BeSnAsP in Cc by r2SCAN => bulk modulus 73 GPa
Sr3Li4Ge2N6 in C2/m by r2SCAN => bulk modulus 92 GPa
tetragonal spinel Zn2GeO4 by r2SCAN => bulk modulus 187 GPa [observed: Zn2GeO4 (R-3): bulk modulus = 117.8 GPa (powder, 295 K, synchrotron X-ray diffraction in a diamond anvil cell)]
AlInZr in I4_1/amd by r2SCAN => bulk modulus 100 GPa
Li2BrCl in P3m1 by r2SCAN => bulk modulus 23 GPa
Bi2Pd3Ba in C2/m by r2SCAN => bulk modulus 75 GPa
fergusonite NbErO4 by r2SCAN => bulk modulus 161 GPa
Ti2Si in P6_3/mmc by r2SCAN => bulk modulus 148 GPa
ZrHf12N7 in R-3 by r2SCAN => bulk modulus 186 GPa
InTi3N2 in P63/mmc by r2SCAN => bulk modulus 179 GPa
ordered Hf0.25Ti0.75N in Cmmm by PBEsol => bulk modulus 290 GPa
Ti3SbN in Pm-3m by r2SCAN => bulk modulus 155 GPa
FeCo4Ni7 in P-1 by r2SCAN => bulk modulus 215 GPa
TiY15Se16S16 in C2 by r2SCAN => bulk modulus 56 GPa
InCuTi2 in I4/mmm by r2SCAN+rVV10 => bulk modulus 121 GPa
YCoIn5 in P4/mmm by r2SCAN => bulk modulus 77 GPa
AlNi2Ho2 in Immm by r2SCAN => bulk modulus 100 GPa
CoHoC in P4_2/mmc by r2SCAN => bulk modulus 141 GPa
MgH2Se2O6 in P2_1/c by r2SCAN+rVV10 => bulk modulus 44 GPa
Pr3ScCo8As8 in P4/mmm by r2SCAN => bulk modulus 112 GPa
CuZr32Te31 in Cm by r2SCAN => bulk modulus 90 GPa
pseudowollastonite-type BaGeO3 by r2SCAN => bulk modulus 63 GPa
B2 CoAl in Pm-3m by r2SCAN => bulk modulus 177 GPa [observed: bulk modulus = 162 GPa]
Ga3Ru4V in I4/mmm by r2SCAN => bulk modulus 243 GPa
Pd5S2 in C2/c by r2SCAN => bulk modulus 133 GPa
WCr7Ho8O32 in I222 by r2SCAN+U => bulk modulus 143 GPa
AuMoTi2 in Fm-3m by r2SCAN => bulk modulus 180 GPa
CdSrGeS4 in Ama2 by r2SCAN+rVV10 => bulk modulus 42 GPa
Nb3Au in Pm-3n by r2SCAN => bulk modulus 192 GPa
InHg2Br in Cmcm by r2SCAN+rVV10 => bulk modulus 23 GPa
AuPd6Fe in Fm-3m by r2SCAN => bulk modulus 183 GPa
RuTh2 in C2/m by r2SCAN => bulk modulus 62 GPa